Calculated properties

Task: estimate the PBEsol result for NaGaSiGeO6 in C2.
Answer: E_f -2.20 eV atom⁻¹

Q: What does PBEsol give for monoclinic AlInGa₈Sb₁₀ in Pm, monoclinic?
A: The E_f is -0.10 eV atom⁻¹.

Q: What does PBE give for trigonal Hf₂ZrS₆ in P3̄1m, trigonal (remark: doubtful: it includes the strain energy of another functional's geometry)?
A: The E_f is -1.63 eV atom⁻¹.

Task: estimate the SevenNet-l3i5 (machine-learned potential) result for trigonal Ag₈OF₃ in P3̄m1, trigonal.
Answer: E_f -0.55 eV atom⁻¹

Q: What does rSCAN give for orthorhombic Ag₁₂AlSiSb₂ in Fmm2, orthorhombic (remark: doubtful: it includes the strain energy of another functional's geometry)?
A: The E_f is 0.09 eV atom⁻¹.

Q: What does LDA give for monoclinic In₂GaSb₃ in Pm, monoclinic (remark: doubtful: it includes the strain energy of another functional's geometry)?
A: The E_f is -0.06 eV atom⁻¹.

Task: estimate the r²SCAN result for Sn3PtS8 in R-3m (remark: doubtful: it includes the strain energy of another functional's geometry).
Answer: E_f -0.51 eV atom⁻¹

Q: What does PET-MAD-S 1.6 (machine-learned potential) give for monoclinic W₃Ge₂Si₄ in C2/m, monoclinic?
A: The E_f is -0.14 eV atom⁻¹.

Task: estimate the LDA result for cubic Y₃ScCu₄ in Im3̄m, cubic.
Answer: E_f -0.19 eV atom⁻¹

Task: estimate the PBEsol+D3 result for trigonal In₂Ga₂SSe₃ in P3m1, trigonal (remark: doubtful: it includes the strain energy of another functional's geometry).
Answer: E_f -0.56 eV atom⁻¹

Task: estimate the LDA result for trigonal CrGeTe₂ in P3̄m1, trigonal (remark: doubtful: it includes the strain energy of another functional's geometry).
Answer: E_f 0.10 eV atom⁻¹

Task: estimate the r²SCAN result for hexagonal molybdenum ditelluride (remark: doubtful: it includes the strain energy of another functional's geometry).
Answer: E_f -0.33 eV atom⁻¹
In experiments on MoTe2 (P21/m), the formation enthalpy is -84 kJ/mol (powder, 298.15 K, quoted from O'Hare and Hope).

Task: estimate the PBE result for tetragonal Fe₅CuPd₂N₂ in I4/mmm, tetragonal.
Answer: E_f -0.07 eV atom⁻¹

Q: What does PET-OMAD-S (machine-learned potential) give for Ru2Si in Pnma?
A: The E_f is -0.43 eV atom⁻¹.

Q: What does PBE+D3(BJ) give for Y2C2IBr in Cm?
A: The E_f is -1.19 eV atom⁻¹.

Q: What does PBEsol give for a freestanding sheet of MgGeTi₂O₆?
A: The E_f is -2.58 eV atom⁻¹.

Q: What does PBEsol give for Sn6Ge8Si3C3 in Pm?
A: The E_f is 0.43 eV atom⁻¹.

Task: estimate the PBEsol result for HfWN2O2 in Pc.
Answer: E_f -1.87 eV atom⁻¹

Task: estimate the PBEsol result for monoclinic Sn₂Si₄C₅Ge in Cm, monoclinic.
Answer: E_f 0.39 eV atom⁻¹

Q: What does PBEsol give for orthorhombic HfTiN in Cmmm, orthorhombic?
A: The E_f is -1.43 eV atom⁻¹.

Q: What does SevenNet-l3i5 (machine-learned potential) give for cubic Al₆GaBP₈ in F4̄3m, cubic?
A: The E_f is -0.52 eV atom⁻¹.

Task: estimate the vdW-DF result for rhombohedral BiNbC₂ in R3m, rhombohedral (remark: doubtful: it includes the strain energy of another functional's geometry).
Answer: E_f 0.66 eV atom⁻¹

Q: What does PBE give for monoclinic Sn₃PtSe₇S in Cm, monoclinic (remark: doubtful: it includes the strain energy of another functional's geometry)?
A: The E_f is -0.35 eV atom⁻¹.

Q: What does PBE+rVV10L give for orthorhombic IrPtO₄ in Cmmm, orthorhombic (remark: doubtful: it includes the strain energy of another functional's geometry)?
A: The E_f is -0.68 eV atom⁻¹.

Task: estimate the SevenNet-l3i5 (machine-learned potential) result for Zn2SSe in R3m.
Answer: E_f -0.76 eV atom⁻¹

Q: What does MACE-MPA-0 (machine-learned potential) give for monoclinic ZrSiGe₂O₈ in P2/m, monoclinic?
A: The E_f is -2.37 eV atom⁻¹.

Q: What does SevenNet-l3i5 (machine-learned potential) give for trigonal MgCdZn₂O₄ in P3m1, trigonal?
A: The E_f is -1.60 eV atom⁻¹.

Q: What does MACE-MPA-0 (machine-learned potential) give for cubic Na₂O (sodium oxide) in Fm3̄m, cubic?
A: The E_f is -1.30 eV atom⁻¹.
In experiments on it, the formation enthalpy is -414.22 kJ/mol (298.15 K).

Q: What does PBEsol give for cubic Cs₃RbH₄ in Pm3̄m, cubic?
A: The E_f is -0.20 eV atom⁻¹.

Q: What does PBEsol give for monoclinic In₄Al₂P₃As₃ in Cm, monoclinic?
A: The E_f is -0.27 eV atom⁻¹.

Q: What does SevenNet-l3i5 (machine-learned potential) give for rhombohedral Ba₃Zr₂Nb₂O₁₂ in R3̄m, rhombohedral?
A: The E_f is -2.98 eV atom⁻¹.

Task: estimate the PBE result for orthorhombic SnSiO₄ in C222₁, orthorhombic.
Answer: E_f -2.03 eV atom⁻¹